DFT results

1. In$_{2}$GaP$_{3}$ (P3m1, no. 156): DFT (PBEsol) density 4.596 g/cm³, mean distance to the nearest neighbour 2.447 Å, lattice constant a 4.053 Å, lattice constant c 9.964 Å, mean distance from the Ga site to its 4 nearest neighbours 2.421 Å
2. BiScO3 (R3c): DFT (r2SCAN) density 7.261 g/cm³, lattice constant a 5.759 Å, lattice constant c 14.42 Å, mean distance from the Sc site to its 6 nearest neighbours 2.129 Å
3. Na2GeO3 (Cmc21): DFT (r2SCAN) density 3.365 g/cm³, mean distance to the nearest neighbour 1.924 Å, lattice constant a 10.85 Å, lattice constant b 6.210 Å, lattice constant c 4.879 Å, mean distance from the Ge site to its 4 nearest neighbours 1.770 Å; vs experimental value: density 3.31 g/cm³ (295 K), a = 10.845, b = 6.224, c = 4.918 Å (diffraction, on the paper's own axes)
4. ZnCdNi$_{4}$O$_{8}$ (F$\bar{4}$3m, no. 216): DFT (PBEsol) density 6.254 g/cm³, mean distance to the nearest neighbour 1.954 Å, lattice constant a 8.311 Å, mean distance from the Ni site to its 6 nearest neighbours 1.944 Å
5. TaNb$_{4}$C$_{5}$ (Amm2, no. 38): DFT (r2SCAN) density 8.781 g/cm³, mean distance to the nearest neighbour 2.269 Å, lattice constant a 2.865 Å, lattice constant b 3.056 Å, lattice constant c 26.46 Å, mean distance from the C site to its 6 nearest neighbours 2.273 Å
6. WSn3S8 (Imm2): PBE+D3(BJ) density 5.191 g/cm³, mean distance to the nearest neighbour 2.519 Å, lattice constant a 3.478 Å, lattice constant b 23.49 Å, lattice constant c 6.239 Å, mean distance from the Sn site to its 6 nearest neighbours 2.637 Å
7. WP (P$\bar{6}$m2, no. 187): DFT (PBEsol) density 12.51 g/cm³, mean distance to the nearest neighbour 2.446 Å, lattice constant a 3.212 Å, lattice constant c 3.190 Å, mean distance from the P site to its 6 nearest neighbours 2.446 Å; vs experimental value: WP (Pnma): density 12.4 g/cm³
8. InGaO$_{3}$ (R3c, no. 161), R3-type order, 100% pairs of dissimilar atoms: DFT (PBE) density 6.705 g/cm³, mean distance to the nearest neighbour 2.001 Å
9. Sr2HfNbO6 (P4/mmm): DFT (PBEsol) density 6.720 g/cm³, mean distance to the nearest neighbour 2.190 Å, lattice constant a 4.059 Å, lattice constant c 8.141 Å, mean distance from the Sr site to its 12 nearest neighbours 2.873 Å
10. Ti$_{2}$VMoS$_{8}$ (P3m1, no. 156): PBE+D3(BJ) density 3.930 g/cm³, mean distance to the nearest neighbour 2.398 Å, lattice constant a 3.222 Å, lattice constant c 23.45 Å, mean distance from the V site to its 6 nearest neighbours 2.368 Å
11. WCr3O12 (Pm): rev-vdW-DF2 density 4.599 g/cm³, mean distance to the nearest neighbour 1.687 Å, lattice constant a 4.044 Å, lattice constant b 3.522 Å, lattice constant c 13.48 Å, β of the conventional cell 90.22 °
12. monoclinic NbTe$_{2}$ (C2/m, no. 12): PBE+D3(BJ) density 7.698 g/cm³, mean distance to the nearest neighbour 2.740 Å, lattice constant a 14.39 Å, lattice constant b 3.607 Å, lattice constant c 9.201 Å, β of the conventional cell 109.4 °; vs experimental value: density 7.6 g/cm³, a = 19.436, b = 3.645, c = 9.327 Å (single crystal, 295 K, single-crystal XRD, on the paper's own axes)
13. tetragonal perovskite SrTaNO$_{2}$: DFT (PBEsol) density 8.132 g/cm³, mean distance to the nearest neighbour 2.139 Å, lattice constant a 5.596 Å, lattice constant c 8.204 Å, mean distance from the Ta site to its 6 nearest neighbours 2.030 Å; vs experimental value: a = 5.702, c = 8.054 Å (tetragonal perovskite)
14. RuNbN2 (P2/m): DFT (LDA) density 9.409 g/cm³, mean distance to the nearest neighbour 2.098 Å, lattice constant a 4.803 Å, lattice constant b 3.159 Å, lattice constant c 7.777 Å, β of the conventional cell 95.11 °
15. NbTi (Pm-3m): DFT (PBE) density 6.697 g/cm³, mean distance to the nearest neighbour 2.830 Å, lattice constant a 3.268 Å, mean distance from the Ti site to its 8 nearest neighbours 2.830 Å
16. Y$_{2}$ScBN$_{4}$ (I4/mmm, no. 139): DFT (PBE) density 4.762 g/cm³, mean distance to the nearest neighbour 1.964 Å, lattice constant a 4.827 Å, lattice constant c 8.669 Å, mean distance from the B site to its 6 nearest neighbours 2.123 Å
17. PbMn$_{2}$SeTe$_{2}$ (Imm2, no. 44): DFT (r2SCAN) density 5.262 g/cm³, mean distance to the nearest neighbour 2.727 Å, lattice constant a 4.452 Å, lattice constant b 4.654 Å, lattice constant c 19.84 Å, mean distance from the Mn site to its 4 nearest neighbours 2.714 Å
18. PbSi$_{7}$ (Pm, no. 6): DFT (r2SCAN) density 3.790 g/cm³, mean distance to the nearest neighbour 2.385 Å, lattice constant a 6.544 Å, lattice constant b 3.938 Å, lattice constant c 6.866 Å, β of the conventional cell 90.05 °
19. VN (P$\bar{6}$2m, no. 189): DFT (PBEsol) density 5.958 g/cm³, mean distance to the nearest neighbour 1.915 Å, lattice constant a 4.861 Å, lattice constant c 2.654 Å, mean distance from the V site to its first shell of neighbours 1.983 Å; vs experimental value: VN (Fm-3m): density 6.13 g/cm³ (298 K)
20. LaBi5Al2O12 (Cm): DFT (r2SCAN) density 7.877 g/cm³, mean distance to the nearest neighbour 2.013 Å, lattice constant a 11.70 Å, lattice constant b 9.147 Å, lattice constant c 5.634 Å, β of the conventional cell 90.90 °
21. Hf$_{4}$CN$_{2}$ (I4/mmm, no. 139): DFT (PBEsol) density 13.50 g/cm³, mean distance to the nearest neighbour 2.224 Å
22. Sn$_{2}$SSe$_{3}$ (P3m1, no. 156): PBE+D3(BJ) density 5.937 g/cm³, mean distance to the nearest neighbour 2.752 Å, lattice constant a 3.771 Å, lattice constant c 11.50 Å, mean distance from the Sn site to its 6 nearest neighbours 2.767 Å
23. SrZrO$_{2}$Se (P4/mmm, no. 123): DFT (PBEsol) density 5.165 g/cm³, mean distance to the nearest neighbour 2.376 Å, lattice constant a 4.167 Å, lattice constant c 5.366 Å, mean distance from the Se site to its 2 nearest neighbours 2.683 Å
24. PdMg (R$\bar{3}$m, no. 166): DFT (PBEsol) density 6.758 g/cm³, mean distance to the nearest neighbour 2.699 Å, lattice constant a 2.989 Å, lattice constant c 12.46 Å, shortest distance from Pd to another atom 2.699 Å